Formula & Symmetry & Theory & Formation energy [eV per atom] & measured \\
\hline
Cu$_6$BaO$_4$ & P2$_1$/c & r2SCAN+U & -1.0 & - \\
Al$_3$Zr$_3$N & Fd-3m & r²SCAN & -0.9 & - \\
MgRu2Ir3 & P-62m & r²SCAN & 0.0 & - \\
SiB$_2$O$_5$ & P2$_1$ & HSE06 & -2.6 & - \\
BiTe$_2$ & C2/m & r2SCAN+rVV10 & -0.2 & - \\
TiScN$_2$ & P4/nmm & r2SCAN+rVV10 & -2.1 & - \\
Ca3(BO3)2 & Pnnm & r²SCAN & -3.1 & Ca3(BO3)2 (R-3c): formation enthalpy -3421.3 kJ/mol (298 K) \\
Ge$_{31}$Si & P-42m & r²SCAN & 0.0 & - \\
In2SiTe & I-42d & r2SCAN+rVV10 & -0.1 & - \\
CaLuHf2N4 & Imma & r²SCAN & -1.9 & - \\
SnIrNb & F-43m & r²SCAN & -0.7 & - \\
magnesium nitride (Mg$_3$N$_2$) & R-3c & r²SCAN & -0.9 & Mg3N2 (Ia-3): formation enthalpy -462 kJ/mol (298 K) \\
Li$_2$Ba$_3$ZrP$_4$O$_{16}$ & P-3 & r²SCAN & -3.0 & - \\
ScHf2Ta4Nb8 & I4/mmm & r²SCAN & 0.0 & - \\
ThLa$_3$P$_4$ & Pm-3m & r²SCAN & -1.8 & - \\
Tc$_7$MoZr$_3$Sc & Cm & r²SCAN & -0.3 & - \\
Y$_3$SiC & Pm-3m & r²SCAN & -0.6 & - \\
TiCu$_2$AcGd$_2$LaO$_{10}$ & P2$_1$ & r2SCAN+U & -3.1 & - \\
GaHf4Ge3Te4 & P-42m & r²SCAN & -0.7 & - \\
3R-molybdenum ditelluride & R3m & vdW-DF-cx & -0.3 & MoTe2 (P21/m): formation enthalpy -84 kJ/mol, or -0.2902 eV/atom (powder, 298.15 K, quoted from O'Hare and Hope) \\
Ba2HfTe2Se2 & Pbam & r2SCAN+rVV10 & -1.8 & - \\
LiHfZrRh2CuSn2 & R3m & r2SCAN+rVV10 & -0.7 & - \\
NaSc2ZrO2N2 & R-3m & r2SCAN+rVV10 & -2.7 & - \\
YLu$_5$N$_4$ & P-3m1 & r²SCAN & -1.6 & - \\